Simulation summary

## Mn-Fe compound Mn3Fe [Immm]
r²SCAN results
ΔHf: 0.0 eV per atom

## MgHg2Te3 (magnesium mercury telluride) [Cc]
r2SCAN+rVV10 results
V/N: 34 Å³ per atom

## β-WB [Cmcm]
r²SCAN results
density: 15.62 g/cm^3
formation energy ΔEcp relative to the most competing phases: 15 meV/atom
cohesion energy: 7.44 eV per atom
electronic DOS g(EF): 0.38 per eV per atom
measured: density = 16 g/cm³ (β); WB (tetragonal, I41/amd): cohesive energy = 7.73 eV per atom (atomization energy from thermochemical data at 298 K)

## ZnGa2S4 (zinc gallium sulfide) [P-42m]
r²SCAN results
shear modulus μ: 35 GPa
Young's modulus: 87 GPa

## K2Zn3SiAs4 [C222]
r²SCAN results
lattice thermal conductivity κa at 300 K from r2SCAN BTE calculations: 1.78 W/m·K
phonon thermal conductivity along b at 300 K from r²SCAN Boltzmann transport calculations: 0.61 W/m·K
phonon thermal conductivity along the c axis at 300 K from r2SCAN Boltzmann transport calculations: 1.71 W/m·K
phonon mean free path at 50% cumulative lattice thermal conductivity at 300 K (BTE, r2SCAN): 11.6 nm
isotopically pure average lattice thermal conductivity at 300 K (r2SCAN, BTE): 1.38 W/m·K
four-phonon contribution to the total scattering rate of heat-carrying phonons at 300 K (BTE, r2SCAN): 12.3 %

## BaSrInSbO6 [F-43m]
HSE results
calculated band gap: 2.9 eV

## h-InYO3
Slack's formula on r2SCAN's elastic constants results
κL (Slack, 300 K): 3.28 W/m·K

## HfTiO4 [P21212], compare: mixture
RPBE against the same mixture relaxed again results
ΔE_RPBE vs. competing-phase mixture: 47 meV/atom

## chalcopyrite AlAgTe2
at 0 K, r2SCAN results
maximum rij^S: 4.61 pm/V
constant-strain n³r normalised by the permittivity along the field for the most favourable direction: 10.09 pm/V
maximum clamped electro-optic figure of merit n³r: 95.9 pm/V

## Ca3(AsO4)2 [P21/c]
r2SCAN+rVV10 results
shear modulus μ: 31 GPa
Young's modulus: 80 GPa

## Cs3ErS3 (cesium erbium sulfide) [C2/m]
r2SCAN+rVV10 results
remark: 4f moments left out
total magnetic moment per atom: 0.0 Bohr magnetons per atom

## BaSr3O4 (barium strontium oxide) [Pm-3m]
r²SCAN results
ΔHf: -2.9 eV per atom

## MgCaLiSiN3 [C2/m]
HSE results
calculated band gap: 4.2 eV
measured: MgCaLiSiN3 (C2/m): band gap = 4.6 eV (powder, doped, UV/vis reflectance edge)

## AgCd2AlS4 (silver cadmium aluminum sulfide) [I-42m]
r²SCAN results
total magnetic moment per atom: 0.0 Bohr magnetons per atom

## CdSiP2 [I-42d]
a thermal average over PBEsol's bands (fitted to HSE06's, with spin-orbit coupling) results
electron conductivity effective mass (HSE06): 0.353 mₑ
hole conductivity effective mass (HSE06 bands): 0.453 mₑ

## Cu3MgFe2O8 (copper magnesium iron oxide) [C2/m]
r2SCANh results
maximum magnetic moment on an individual atom: 3.68 μB
magnetic polarization J: 0.41 T